Calculated properties

When As3RbZn4 (P4/mmm) is measured, the volume is 22.52 Å³/atom (200 K, diffraction).
Q: What does rev-vdW-DF2 give for As3RbZn4 (P4/mmm)?
A: The V/N is 22.9 A^3/atom.

Task: estimate the PBE result for O9Pb3Ti2Zr (P4mm).
Answer: a 3.919 Å, unit cell dimension c 14.08 Å, D_calc 7.317 g/cm^3, average nearest-neighbour interatomic distance 2.034 Å, shortest O–neighbor distance in the first coordination shell 1.742 Å and distance from O to its farthest first-shell neighbor 2.074 Å

Task: estimate the PBE result for K2Sn2CS (P3m1) (+2.25% shear strain between [1-100] and [0001]).
Answer: electronic density of states near the Fermi level (within about 0.2 eV) 0.747 states/eV per atom, strain-induced change in total energy 0.491 meV/atom and shearing stress (τ) 0.263 GPa

Task: estimate the GW (G0W0 from PBE) result for AlGaIn2O6 (P-6m2) (at 9 GPa).
Answer: calculated minimum direct energy gap 3.874 eV